DFT results

| Compound | Symmetry | System | experiment | Method | Remark | Volume [Å³/atom] |
|---|---|---|---|---|---|---|
| BePbGe2P4 | I-4 | - | - | PBEsol | - | 21.1 |
| AgAlSiTe4 | I-4 | - | - | PBEsol | - | 29.5 |
| BaSiCl6 | Fm-3m | - | - | PET-MAD-S 1.6+D3(BJ) (machine-learned potential) | - | 35.6 |
| MoPt2 | Immm | -1% [100] uniaxial strain | unstrained MoPt2 (Immm): volume 15.06 Å³/atom (diffraction) | r²SCAN | - | 15.0 |
| Ruddlesden-Popper Ba2ZrO4 | - | - | volume 17.16 Å³/atom (diffraction) | HSE06 | - | 16.8 |
| Sc4SnC2Sb | P-6m2 | - | - | MACE-MPA-0 (machine-learned potential) | - | 18.3 |
| Sn7Ge4Si | P3m1 | - | - | HSE06 | - | 29.6 |
| Na3H2F | P-3m1 | - | - | PBEsol | - | 13.2 |
| Hg4Se2STe | Amm2 | - | - | r²SCAN | - | 30.1 |
| MgYPdAg | F-43m | - | - | r²SCAN+D3(BJ) | - | 19.6 |
| As4S3 | R-3m | pressurized to 1.5 GPa | As4S3 (Pnma) at ambient pressure: volume 26.08 Å³/atom (diffraction) | HSE06+D3(BJ) | - | 19.0 |
| Zn2STe | R3m | (10-10)-plane biaxial strain: +1% | - | r²SCAN | - | 24.2 |
| Ba3Hf2ZrO9 | P-3m1 | - | - | HSE06 | - | 14.6 |
| In4GaAs4Sb | R3m | - | - | LDA | - | 27.7 |
| LaCuNiP2 | I-4m2 | - | - | PBEsol | - | 15.8 |
| AgGaSeTe | Cc | pressurized to 3 GPa | - | MACE-MPA-0 (machine-learned potential) | - | 26.9 |
| Co3N | P6322 | +1.5% uniaxial strain along [0001] | - | MACE-MPA-0 (machine-learned potential) | - | 9.5 |
| In2Al2SbAs3 | Cm | - | - | r²SCAN+D3(BJ)+SOC | - | 26.6 |
| Al2CO | R-3m | - | - | AM05 | - | 10.0 |
| TaNi5 | Cmmm | (001)-plane biaxial strain: -0.75% | - | HISS | - | 11.2 |
| Ta5Pd | Cmmm | - | - | r²SCAN | - | 17.4 |
| V2Zn5Fe | C222 | - | - | PBEsol | doubtful: two programs disagree under PBEsol | 13.0 |
| BaSrCa2Zn2Te6 | Amm2 | - | - | r²SCAN | - | 32.9 |
| Zn4SnSiO8 | F-43m | - | - | PBEsol | - | 10.6 |
| Sn5Ge2Si3 | Imm2 | - | - | HISS | - | 27.1 |
| gamma-Si3N4 | Fd-3m | - | Si3N4 (P63/m): volume 10.40 Å³/atom (295 K, diffraction) | GFN1-xTB (tight binding) | - | 9.0 |
| AlSiTe3 | P-31m | - | - | rVV10 | - | 29.9 |
| Ga2BAlN3As | Pm | - | - | HSE06 | - | 11.8 |
| BaTiN2 | P4/nmm | - | - | r²SCAN | - | 16.0 |
| 1T-HfS2 | P-3m1 | - | - | PET-OMAD-S+D3(BJ) (machine-learned potential) | - | 20.3 |
| W3Mo2C5 | P-6m2 | - | - | SevenNet-0 (machine-learned potential) | - | 10.5 |
| LaH2Br | R-3m | pressurized to 6 GPa | - | r²SCAN+D3(BJ)-ATM | - | 16.5 |